Computed values

crystal; space group; system; functional; remark; result; measured
BeSiCO; Pmm2, #25; -; PBEsol; -; volume 8.9 A^3/atom; -
MoSi2-type OsAl2; -; under biaxial strain of -0.8% in the (001) plane; PBE; -; volume 13.9 A^3/atom; -
ZrSnS4; P-4m2; -; PBEsol; doubtful; DOS near EF (about ±0.2 eV) 0.127 states/eV per atom; -
Li2ClI; R-3m; -; LDA; without LO-TO splitting; ω_max(Γ) 356 1/cm; -
CaF2-type NiSi2; -; -3% axial strain in the [001] direction; PBEsol; without LO-TO splitting; ω_max(Γ) 368 1/cm; -
NaLiTiMoO6; R3, #146; -; PBE; doubtful: it includes the strain energy of another functional's geometry; E_f -2.31 eV atom⁻¹; -
LaGa2; P6/mmm, #191; under biaxial strain of -0.75% in the (0001) plane; PBEsol; -; volume 23.0 A^3/atom; unstrained LaGa2 (P6/mmm): volume 23.72 Å³/atom (293 K, diffraction)
ordered In0.5Al0.5N; P4/mmm, #123; -; PBEsol0; -; calculated minimum direct band gap 4.288 eV; In0.5Al0.5N (alloy, wurtzite, P63mc): optical gap 2.56 eV (film, sputtered on sapphire, degenerate n-type 10^20-10^21 cm-3, Burstein-Moss shifted)
Li2PbGeS4; I-4, #82; -; PBE+D3; -; conduction-band effective mass 0.93 m_e; -
MgCoGeO4; Imma, #74; under biaxial strain of -0.5% in the (010) plane; rigid-ion Morse (force field); -; "ΔE vs. the undeformed cell 0.478 meV per atom; mean biaxial stress (tension positive) -1.464 GPa"; -
PbSnSe2; R-3m; -; HSEsol; -; calculated minimum direct band gap 0.285 eV; -
PdCoSi2; Pmc21; -; PBE; -; E_f -0.55 eV atom⁻¹; -
TaCo2Ag; Fm-3m, #225; -; PET-OMat-S (machine-learned potential); -; frequency of the lowest Γ-point optical mode (negative values denote imaginary frequencies) 150.4 1/cm; -
TiO; P63/mmc; -; r²SCAN; -; DOS near EF (about ±0.2 eV) 0.123 states/eV per atom; -
MnPS3; C2/m; -; r²SCAN; -; largest local spin magnetic moment μ_spin 4.388 μB; ordered moment 4.43 μB (monoclinic layered, antiferromagnetic, for Mn, neutron powder diffraction)
RePt2Ni; P4/mmm, #123; -; PET-OMat-S (machine-learned potential); without LO-TO splitting; ω_max(Γ) 183 1/cm; -
TiSi7C8; P3m1, #156; (0001)-plane biaxial strain: -4.5%, cell clamped out of plane; LDA; -; "average nearest-neighbour interatomic distance 1.825 Å; shortest bond length from Ti to its first coordination sphere 1.921 Å; largest Ti–ligand distance in the first coordination shell 2.011 Å"; -
Fe2Co3Ni3; Pmmm, #47; under biaxial strain of +3% in the (001) plane; PBE; -; "DOS near EF (about ±0.2 eV) 0.837 states/eV per atom; spin polarisation near the Fermi level -62.42 %; largest local spin magnetic moment μ_spin 2.772 μB; ΔE vs. the undeformed cell 14.56 meV per atom; mean biaxial stress (tension positive) 6.482 GPa"; -
Eu2ZnGe2O7; P-421m, #113; -; PBE+U; -; "unit-cell parameter a 8.260 Å; c lattice constant 5.408 Å"; -
face-centered cubic Ag; -; -; PBE+D3; doubtful; DOS near EF (about ±0.2 eV) 0.265 states/eV per atom; -
1T-HfS2; -; +2% axial strain in the [11-20] direction; PBE+D3(BJ); without LO-TO splitting; ω_max(Γ) 329 1/cm; unstrained HfS2 (1T, P-3m1): highest zone-centre phonon 340.2 cm⁻¹ (300 K, Raman scattering)
GaY2BN4; Pm, #6; -; HSEsol; -; calculated E_gap 2.79 eV; -
Pr2TiAlO6; R-3; -; PBE; -; volume 11.5 A^3/atom; -
TaNb3As2Bi2; Pmm2, #25; +3% axial strain in the [001] direction; PBEsol; -; "largest Nb–ligand distance in the first coordination shell 2.874 Å; average transverse strain -0.898 %"; -